Computed values

optB88-vdW gives SrZnSn [P63/mmc, No. 194] an average volume per atom of 28.2 Å3/atom.
DFT-PBEsol gives CaTa2O6 (calcium metatantalate) [P4/mmm, No. 123] an average volume per atom of 13.4 Å3/atom. Experimentally, CaTa2O6 (Pnma) has a volume of 12.41 Å³/atom (diffraction).